1. SbGaSe2Te in Pm, sheet, layer count 1: rev-vdW-DF2 (remark: doubtful) ionization potential 5.61 eV
2. Zn3Cd3Sn5GeAs12 in P1: DFT (PBEsol) energy of formation -0.10 eV per atom
3. NbRh in P4/mmm, (101) slab, slab thickness = 11.4 Å: HSE12s+SOC calculated band gap 0.00 eV [experiment: bulk NbRh (L1_0, P4/mmm): band gap = 0 eV (a metal, no gap)]
4. In2Ga3N5 in Imm2: r2SCAN meta-GGA calculated widest gap near the Fermi level 0.886 eV, calculated gap between filled and empty levels 0.886 eV [experiment: In2Ga3N5 (alloy, P63mc): band gap = 2.05 eV (film, optical transmission)]
5. L12 TiPt3 in Pm-3m, substitutional Mn impurity at the Pt site, 1 in every 24 substituted: HSE06 hybrid DFT density of states within about 0.4 eV of the Fermi level 0.308 states/eV per atom, spin polarisation near the Fermi level -58.84 %, largest spin moment on one atom 4.192 μB
6. Mg2AuGa2 in C2/m, substitutional Hg impurity at the Au site, 1 in every 6 substituted: PET-OMAD-S (machine-learned potential) substitution energy 0.90 eV
7. In3Ga4AlSb8 in Pm, neutral In interstitial, 32-atom cell: HSE06 hybrid DFT calculated gap between filled and empty levels 0.000 eV
8. CdHgZn2Te4 in Cm, (010) slab, slab thickness = 11.1 Å: r²SCAN+D3(BJ)-ATM ionization potential 5.38 eV
9. Sr5CaSn10 in Amm2: LAK density of states within about 0.4 eV of the Fermi level 0.371 states/eV per atom
10. AlPt5P in P4/mmm: DFT (PBEsol) volume 14.8 Å³ per atom
11. Bi2Te2O7 in C2/m: WC calculated band gap 2.41 eV
12. stannite-type Cu2CdSnSe4: HISS+SOC calculated gap between filled and empty levels 0.922 eV